crystal & space group & system & lab value & method & remark & result \\
\hline
CO2 (carbon dioxide) & P42/mnm & at 1.5 GPa & - & TASK & - & CBM effective mass 2.32 m_0 \\
BiCaAsO6 & P312 & - & - & r2SCAN & - & harmonic average of the effective mass of holes over crystal directions 3.891 m_0 \\
bcc argon & - & at 4 GPa & Ar (Fm-3m) at ambient pressure: band gap = 14.2 eV (exciton series limit in absorption and reflection) & HISS & - & calculated direct band gap 11.76 eV \\
ScH3 (scandium trihydride) & R-3c & at 10 GPa & - & PBEsol & - & cell volume per atom 7.9 Å³/atom \\
MoCrSi2C4 & P3m1 & on the lattice of NbMoSi2C4 & - & PBEsol & - & average distance from each atom to its closest neighbor 1.948 Å; average Cr-site bond length (4 nearest neighbors) 1.956 Å \\
Zr6CSn & R-3 & - & - & SevenNet-0 (machine-learned potential) & - & formation energy -0.40 eV atom⁻¹ \\
tetradymite (Bi2Te2S) & R-3m & +2.25% shear strain between [1-100] and [0001] & - & BEEF-vdW & - & ΔE vs. the undeformed cell 0.388 meV/atom; stress in shear 0.152 GPa \\
In3ScS6 & R-3 & +1% biaxial strain in the (10-10) plane & - & PBEsol & doubtful & harmonic average of the effective mass of holes over crystal directions 0.833 m_0 \\
NbCuO3 & C2/m & +1.5% uniaxial strain along [001] & - & r2SCAN & - & maximum distance from Cu to its first-shell neighbors 1.872 Å; average strain perpendicular to the loading direction -0.166 % \\
ordered IrRhZnAl0.75In0.25 & P-42m & - & - & HSE06 & - & cell volume per atom 13.8 Å³/atom \\
Al4Ni2CoPt & Amm2 & - & - & r2SCAN & - & net spin moment 0.13 μB per atom \\
SnAu3 & Pmmn & - & - & rSCAN & - & electronic DOS in a window of about ±0.2 eV centered on the Fermi energy 0.235 states/eV per atom \\
Hf4TiSSe9 & P3m1 & - & - & r2SCAN+rVV10 & - & cell volume per atom 24.3 Å³/atom \\
IrZnCl6 & R-3 & - & - & r2SCAN & - & formation energy -0.79 eV atom⁻¹ \\
ordered In0.25Ga0.75P0.75Sb0.25 & P3m1 & - & - & BEEF-vdW & - & bulk modulus B 58 GPa \\
ordered Mg0.2Cd0.8Se0.4Te0.6 & R3m & - & - & r2SCAN & - & cell volume per atom 32.3 Å³/atom \\
2H-niobium diselenide & P63/mmc & - & volume = 21.44 Å³/atom (diffraction) & HSE06+D3(BJ) & - & cell volume per atom 20.6 Å³/atom \\
MgCdS2 & P-4m2 & on the lattice of MgCdSe2 & - & PBEsol+D3(BJ) & - & bulk modulus B 33 GPa \\
Li2Mg2Sr3As4 & P-3m1 & - & - & PET-OMat-S+D3(BJ) (machine-learned potential) & without LO-TO splitting & ω_max(Γ) 408 cm-1 \\
Co3NbSi4 & R3 & - & - & PBEsol & - & electronic DOS in a window of about ±0.2 eV centered on the Fermi energy 0.827 states/eV per atom \\
In2Sc2P3F3 & C2 & +1.5% uniaxial strain along [010] & - & r2SCAN & - & harmonic average of the effective mass of holes over crystal directions 1.311 m_0; ΔE vs. the undeformed cell 0.611 meV/atom; uniaxial tensile stress (negative in compression) 0.691 GPa \\
RuCu2Al3 & P-3m1 & - & - & PBEsol & - & elastic tensor component C33 298.7 GPa; elastic tensor component C44 49.69 GPa; ν (Hill average) 0.317; aggregate compressional wave velocity VP 6.158 km/s; polycrystalline transverse sound velocity 3.187 km/s; θD from the mean sound velocity 452.3 K \\
ordered Hf0.5Zr0.5SnS2Se2 & C2/m & on the lattice of HfZrTi2S4Se4 & - & r2SCAN+rVV10 & - & electronic DOS in a window of about ±0.4 eV centered on the Fermi energy 0.076 states/eV per atom \\
U3Si (triuranium silicide) & I4/mcm & +0.8% biaxial strain in the (100) plane & - & PBEsol & - & electronic DOS in a window of about ±0.2 eV centered on the Fermi energy 2.149 states/eV per atom; ΔE vs. the undeformed cell 2.523 meV/atom; average of the two in-plane principal stresses (tension taken as positive) 2.549 GPa \\